With AM05, we obtain for SrTaO3 in Imma an atomic volume of 13.0 Å3/atom. Calculations on HgCd5S3Se3 in P3m1 with r2SCAN+D3(BJ) yield a calculated E_gap of 0.71 eV. With PBEsol, we obtain for ZrTa3B4 in Pmm2 a bulk modulus B0 of 267 GPa. With HSE06, we obtain for HfTaPt10 in C2/m (-2% (001) biaxial strain) (remark: doubtful) a total energy per atom referenced to zero strain of 10.77 meV atom⁻¹. Calculations on ZrPtS3Te in P3m1 (+1% biaxial strain in the (0001) plane) with r2SCAN+D3(BJ) yield a total energy per atom referenced to zero strain of 2.250 meV atom⁻¹ and an average in-plane stress (σxx + σyy)/2 (tensile > 0) of 1.571 GPa. Calculations on ilmenite-type MgGeO3 in R-3 with PBEsol yield a static εr of 10.9. In experiments on MgGeO3 (Pbca), the static permittivity is 6.8 (polycrystal, microwave dielectric measurement). With OFR2, we obtain for CaGa2Sb2O7 in R32 a me* of 0.92 m₀. With HSE06+BSE, we obtain for CuC2N3 in Cmcm a lowest direct exciton binding energy of 0.792 eV, a photon energy of the first optically allowed exciton resonance of 3.284 eV and a n(589 nm) with excitonic effects of 2.259. With revTPSS, we obtain for Mo2RuNi in Pmm2 an electronic DOS in a window of about ±0.2 eV centered on the Fermi energy of 1.010 states/eV per atom, a mean Fermi velocity ⟨vF⟩ of 3.488 10⁵ m/s and an E − E(P4/mmm) of 54.42 meV atom⁻¹. With r2SCAN+rVV10, we obtain for ordered Ti2Ni2InSb0.5P0.5 in I-4 a hole effective mass (harmonic mean over directions) of 0.916 m₀. Calculations on MnCr2Se4 in P-1 (-3% (001) biaxial strain) with HISS (remark: doubtful) yield a calculated E_gap of 1.64 eV. With HSE06, we obtain for In3Ga4P6As in R3m (remark: without LO-TO splitting) a highest optical phonon frequency at Γ of 385 1/cm. Calculations on SiGe4C in P3m1 (at 1.5 gigapascals) with AM05+SOC yield a calculated E_gap of 0.00 eV. Calculations on Cd4LaY in F-43m (on the lattice of Mg4LaY) with HSEsol (remark: without LO-TO splitting) yield a highest optical phonon frequency at Γ of 148 1/cm. With r2SCAN, we obtain for Ge3C in P3m1 an atomic volume of 18.7 Å3/atom. With MS1, we obtain for BiSb3O8 in C2 (+2% biaxial strain in the (001) plane) an atomic volume of 13.5 Å3/atom.